Calculated properties

Q: What does DFT-r2SCAN give for calcite-type VBO3 (R-3c)?
A: The formation energy from the elements is -2.67 eV/atom.

Q: What does DFT-PBEsol give for ThZr2O6 (P-31m)?
A: The theoretical VBM–CBM gap is 4.10 eV.

Task: estimate the MACE-MPA-0+D3(BJ) (machine-learned potential) result for layered hexagonal AlN (-1.2% uniaxial deformation along [0001]).
Answer: atomic volume 9.6 Å³ per atom
In experiments on unstrained AlN (P63mc), the volume is 10.43 Å³/atom (diffraction).

Q: What does DFT-PBEsol give for NiFe (R-3m) (+1% biaxial strain in the (0001) plane)?
A: The net magnetic moment μ is 1.56 Bohr magnetons per atom.
In experiments on unstrained Fe0.5Ni0.5 (alloy, Fm-3m), the saturation moment per atom is 1.56 μB (single crystal, 300 K, disordered, volume magnetization).

Q: What does LDA+SOC give for C15 NaPt2 (Fd-3m) (2.5 GPa)?
A: The DOS near E_F (about ±0.2 eV) is 0.444 states/eV per atom.

Task: estimate the DFT (LDA) result for MoSeO4 (P2/m) (2.5 GPa).
Answer: atomic volume 11.2 Å³ per atom

Q: What does optB88-vdW give for epsilon-Fe (+1% biaxial strain parallel to (0001))?
A: The DOS near E_F (about ±0.2 eV) is 1.258 states/eV per atom, the average v_F is 3.614 10⁵ m/s, the E_strain is 4.636 meV/atom and the avg. in-plane stress (+ = tension) is 7.192 GPa.

Task: estimate the DFT (LDA) result for NiPSe3 (R3) (-1.5% biaxial strain parallel to (0001)).
Answer: largest local magnetic moment (spin contribution) 0.900 μB